- Ba2FeRuO6 in #12: PBE+U maximum atomic magnetic moment μ_max 3.84 μ_B, magnetic polarization J 0.00 T
- KB2F7 in #5: DFT (PBE) atomic volume 21.4 Å3/atom
- TlCrBrCl2 in Cmcm: r2SCAN meta-GGA atomic volume 27.6 Å3/atom
- Ta3W2Ge3B in #193: DFT (PBE) atomic volume 14.9 Å3/atom
- TiVO3N in #2, spin-paired calculation: r2SCAN meta-GGA heat of formation -2.38 eV/atom
- Ag2BaSiTe4 in I-42m: DFT (PBE) heat of formation -0.53 eV/atom
- NaCuCr2S4 in Ima2: r2SCAN meta-GGA atomic volume 16.9 Å3/atom
- Li2HgSn in #216: r²SCAN+rVV10 magnetic moment 0.00 μB per atom
- EuNiAl4 in Pmma: r2SCAN meta-GGA bulk elastic modulus 77 GPa
- Ag3PO4 in Cm: DFT-LDA heat of formation -1.22 eV/atom [experimental value: Ag3PO4 (P-43n): formation enthalpy = -988.31 kJ/mol]
- wurtzite-kesterite Cu2ZnGeSe4: r2SCAN meta-GGA calculated smallest valence-to-conduction band separation at the same k-point 0.43 eV [experimental value: Cu2ZnGeSe4 (I-4): band gap = 1.38 eV (powder, diffuse reflectance)]
- MgTlBi in #63: HSE06 hybrid DFT calculated band gap 0.00 eV